Computed values

Q: What does GGA-PBE give for MgCuO3 [R-3, No. 148]?
A: The largest single-site spin moment (m<sub>max</sub>) is 0.424 μ_B.

Q: What does revTPSS give for Sr<sub>2</sub>TiVO<sub>6</sub> [P4/mmm, No. 123] (remark: doubtful: the smearing may have much effect on the result)?
A: The largest single-site spin moment (m<sub>max</sub>) is 0.861 μ_B.

Task: estimate the r2SCAN+rVV10 result for rutile-type NiF<sub>2</sub>.
Answer: largest single-site spin moment (m<sub>max</sub>) 1.700 μ_B
When NiF2 (P42/mnm) is measured, the ordered moment is 2 μB (rutile, for Ni).

Q: What does PBE+U give for the LiCoF<sub>4</sub>(010) surface [P2<sub>1</sub>/c, No. 14] (4.8 Å film) (remark: not the ground state)?
A: The largest single-site spin moment (m<sub>max</sub>) is 3.213 μ_B.

Q: What does GGA-PBEsol give for a neutral missing Ta atom in Ta<sub>2</sub>NbN<sub>3</sub> [R32, No. 155] (24-atom cell)?
A: The largest single-site spin moment (m<sub>max</sub>) is 0.111 μ_B.

Q: What does GGA-PBE give for CuRh2O4 [Fd-3m]?
A: The largest single-site spin moment (m<sub>max</sub>) is 0.235 μ_B.
Experiment gives CuRh2O4 (I41/amd) an ordered moment of 0.56 μB (for Cu, reduced by quantum fluctuations, at 4 K, by neutron diffraction, on a powder).

Q: What does optB86b-vdW give for Mn<sub>3</sub>Sn [P6<sub>3</sub>/mmc, No. 194]?
A: The largest single-site spin moment (m<sub>max</sub>) is 1.721 μ_B.
When it is measured, the ordered moment is 3 μB (for Mn, by neutron diffraction).

Task: estimate the WC result for a neutral missing C atom (6-fold site) in rhombohedral Al<sub>4</sub>C<sub>3</sub> (49-atom cell).
Answer: largest single-site spin moment (m<sub>max</sub>) 0.177 μ_B

Task: estimate the HSE result for a two-dimensional crystal of MnPS<sub>3</sub> [C2/m, No. 12] (2 layers) (remark: not the ground state).
Answer: largest single-site spin moment (m<sub>max</sub>) 4.499 μ_B

Q: What does HSE give for a two-dimensional crystal of TiCrCl<sub>6</sub>?
A: The largest single-site spin moment (m<sub>max</sub>) is 3.021 μ_B.

Task: estimate the vdW-DF result for Cs<sub>2</sub>CrFeCl<sub>6</sub> [C2/m, No. 12].
Answer: largest single-site spin moment (m<sub>max</sub>) 3.357 μ_B

Task: estimate the HSE result for a two-dimensional crystal of ordered Ge<sub>0.5</sub>Si<sub>0.5</sub>CrSe<sub>3</sub>.
Answer: largest single-site spin moment (m<sub>max</sub>) 3.194 μ_B

Task: estimate the r2SCAN+rVV10 result for VMoO5 [P4/n].
Answer: largest single-site spin moment (m<sub>max</sub>) 0.648 μ_B
Measurements on it find an ordered moment of 0.41 μB (for V, 2 K, neutron powder diffraction).

Q: What does GGA-PBE give for CeCu2Ge2 [I4/mmm, No. 139]?
A: The largest single-site spin moment (m<sub>max</sub>) is 0.597 μ_B.
Experiment gives it an ordered moment of 0.74 μB (ThCr2Si2 type, for Ce).

Task: estimate the GGA-PBEsol result for MgNiO2 [P4/mmm] (remark: doubtful).
Answer: largest single-site spin moment (m<sub>max</sub>) 0.279 μ_B

Task: estimate the GGA-PBE result for the CuFeOSe(11-20) surface [P3m1, No. 156] (5.2 Å film) (remark: not the ground state).
Answer: largest single-site spin moment (m<sub>max</sub>) 3.268 μ_B

Task: estimate the GGA-PBEsol result for a neutral missing Al atom (3-fold site) in Al<sub>2</sub>CS [Cm, No. 8] (under -1.6% of biaxial strain in the (11-20) plane (on the ordered crystal's own axes), 32-atom cell).
Answer: largest single-site spin moment (m<sub>max</sub>) 0.189 μ_B

Q: What does GGA-PBEsol give for a neutral missing Cd atom in ordered Cd<sub>0.5</sub>Zn<sub>0.5</sub>Se<sub>0.5</sub>Te<sub>0.5</sub> [R3m, No. 160] (28-atom cell)?
A: The largest single-site spin moment (m<sub>max</sub>) is 0.001 μ_B.

Task: estimate the GGA-PBE result for Co on a lattice site in hcp Ru [P6<sub>3</sub>/mmc, No. 194] (4.17% Co) (remark: doubtful).
Answer: largest single-site spin moment (m<sub>max</sub>) 0.286 μ_B

Task: estimate the r²SCAN result for LiFeVO<sub>4</sub> [Cmcm, No. 63].
Answer: largest single-site spin moment (m<sub>max</sub>) 3.400 μ_B

Task: estimate the r²SCAN result for Na4Li2MnCl8 [I4/mmm].
Answer: largest single-site spin moment (m<sub>max</sub>) 4.464 μ_B

Q: What does PBE+D3(BJ) give for NiBrI [R3m]?
A: The largest single-site spin moment (m<sub>max</sub>) is 1.257 μ_B.

Task: estimate the rev-vdW-DF2 result for a two-dimensional crystal of Cr<sub>2</sub>Se<sub>2</sub>Te [R3m, No. 160] (3 layers).
Answer: largest single-site spin moment (m<sub>max</sub>) 3.021 μ_B

Q: What does GGA-PBE give for L12 CuNi<sub>3</sub> (remark: doubtful)?
A: The largest single-site spin moment (m<sub>max</sub>) is 0.505 μ_B.

Q: What does r2SCANh give for the Li<sub>2</sub>VO<sub>3</sub>(010) surface [Cc, No. 9] (12.7 Å film)?
A: The largest single-site spin moment (m<sub>max</sub>) is 1.307 μ_B.

Task: estimate the DFT-LDA result for ordered Tm<sub>2</sub>Cd<sub>0.5</sub>Hg<sub>0.5</sub>S<sub>4</sub> [F-43m, No. 216].
Answer: largest single-site spin moment (m<sub>max</sub>) 1.588 μ_B

Q: What does GGA-PBE give for FeVO<sub>4</sub>-II (remark: not the ground state)?
A: The largest single-site spin moment (m<sub>max</sub>) is 3.983 μ_B.
Experimentally, FeVO4 (P-1) has an ordered moment of 4.51 μB (for Fe, the largest of three sites, along the ellipse's major axis, at 2 K, by neutron diffraction).

Task: estimate the HSE result for a neutral missing W atom in W<sub>2</sub>MoCrN<sub>4</sub> [P-3m1, No. 164] (32-atom cell).
Answer: largest single-site spin moment (m<sub>max</sub>) 2.386 μ_B

Task: estimate the GGA-PBE result for the HfVO<sub>4</sub>(010) surface [Cmmm, No. 65] (6.7 Å film).
Answer: largest single-site spin moment (m<sub>max</sub>) 1.074 μ_B

Q: What does GGA-PBE give for a Pb-for-In substitution in InBN<sub>2</sub> [P-4m2, No. 115] (1 in 8)?
A: The largest single-site spin moment (m<sub>max</sub>) is 0.129 μ_B.

Q: What does HSE give for TiTaO<sub>4</sub> [P2<sub>1</sub>/c, No. 14]?
A: The largest single-site spin moment (m<sub>max</sub>) is 0.676 μ_B.

Task: estimate the DFT-LDA result for a two-dimensional crystal of scacchite (MnCl<sub>2</sub>) [R-3m, No. 166] (3 layers) (remark: not the ground state).
Answer: largest single-site spin moment (m<sub>max</sub>) 4.301 μ_B